DFT results

Formula & Symmetry & System & Theory & Remark & Result & experimental value \\
\hline
monoclinic Pb$_3$Cd$_2$Te$_5$ & C2/m, No. 12 & (100) slab, 6.4 Å thin film & r²SCAN & doubtful: it includes the strain energy of another functional's geometry & surface energy 0.48 J m-2 & - \\
Heusler FeCo2Ge & Fm-3m & (110) surface, 4.1 Å film & PET-OMat-S (machine-learned potential) & - & surface energy 1.64 J m-2 & - \\
AgCu3O2 & R-3m & neutral Ag vacancy, 24-atom cell & r²SCAN & - & greatest distance moved by any host atom 0.209 Å & - \\
BN & - & sheet & HSE & - & electron affinity χ 1.00 eV & - \\
rhombohedral InGaS$_3$ & R3c, No. 161 & - & GGA-PBEsol & - & formation energy -0.57 eV per atom & - \\
CdTeMoO6 & P-421m & - & HSE06@PBE & - & computed direct gap E$_g$,dir 4.646 eV & band gap 3.59 eV (tetragonal) \\
hexagonal La$_5$Sb$_3$ & P6$_3$/mcm, No. 193 & neutral interstitial hydrogen atom, supercell of 32 atoms, under lanthanum-rich conditions & LAK & doubtful: it includes the strain energy of another functional's geometry & E$_{form}$ -1.11 eV & - \\
rhombohedral LiAgReI$_6$ & R3, No. 146 & atomically thin sheet, 1-layer & rev-vdW-DF2 & - & electron affinity χ 5.44 eV & - \\
HgTe & F-43m & (110) surface, 6.9 Å film & GGA-PBEsol & - & ionization energy 4.89 eV & HgTe (F-43m): ionisation energy 5.5 eV (photoelectric threshold) \\
monoclinic WMoO$_6$ & Pm, No. 6 & atomically thin sheet, 1-layer & rev-vdW-DF2 & doubtful & electron affinity χ 7.24 eV & - \\
rhombohedral GeSb$_2$Se$_4$ & R3m, No. 160 & bromine-on-selenium substitution (next to 3 Ge), site fraction 1/16 & rev-vdW-DF2 & - & lattice parameter a 4.046 Å; c-axis lattice parameter 39.17 Å; average of the 3 shortest interatomic distances from the doping site 2.856 Å; ΔV$_{atom}$/V$_{atom}$ 1.836 % & - \\
rhombohedral InGaBi$_2$ & R3m, No. 160 & selenium-on-bismuth substitution (next to 3 Ga and 1 In), Se doping level: 25% & LDA & - & lattice parameter a 4.570 Å; c-axis lattice parameter 21.56 Å; average of the 4 shortest interatomic distances from the doping site 2.671 Å; ΔV$_{atom}$/V$_{atom}$ -3.755 % & - \\
NbNiSi & P42/mmc & (101) surface, 9.9 Å film & AM05 & - & electron work function 3.06 eV & - \\
orthorhombic Y$_3$TaO$_7$ & Cmcm, No. 63 & - & GGA-PBE & - & formation energy -3.45 eV per atom & - \\
Si & - & (001) slab, film thickness: 5.4 Å, termination: H & GGA-PBEsol & - & ionization energy 5.36 eV & - \\
monoclinic Sc$_2$S$_3$ & C2/m, No. 12 & - & GGA-PBEsol & - & lattice parameter a 6.318 Å; cell length b 10.93 Å; c-axis lattice parameter 6.293 Å & - \\
2H-SnS$_2$ & - & atomically thin sheet, 2 monolayers & optB88-vdW & - & ionization energy 6.83 eV & SnS2 (P-3m1): ionisation energy 6.44 eV (single crystal, 300 K, slight surface contamination, possible band bending, XPS) \\
VB & - & slab model of the (001) surface, ~9 Å thick & GGA-PBEsol & - & density of electronic states g(E) within roughly 0.2 eV on either side of the Fermi level 0.464 states/eV per atom & - \\
tetragonal Ti$_2$TaCo$_9$ & P4/mmm, No. 123 & - & GGA-PBE & - & density of electronic states g(E) within roughly 0.4 eV on either side of the Fermi level 1.299 states/eV per atom & - \\
Ru & - & (0001) slab, 10.6 Å thin film & r²SCAN+SOC & - & computed electronic band gap 0.00 eV & bulk Ru (P63/mmc): band gap 0 eV (a metal, no gap) \\
Hf2Ag & I4/mmm & (100) surface, 4.8 Å film & GGA-PBE & - & surface energy 1.81 J m-2 & - \\
hexagonal Mo$_2$Ni$_3$P & P6$_3$/mmc, No. 194 & - & PET-OMat-S (machine-learned potential) & - & volume per atom 12.0 A^3/atom & - \\
monoclinic GeSi$_4$C$_5$ & Cm, No. 8 & - & GGA-PBE & - & computed maximum gap around the Fermi energy 1.431 eV; computed E$_{LUMO}$ − E$_{HOMO}$ 1.431 eV & - \\
cubic CoGa$_2$O$_4$ & Fd$\bar{3}$m, No. 227 & - & revPBE & - & computed E$_{LUMO}$ − E$_{HOMO}$ 0.760 eV & - \\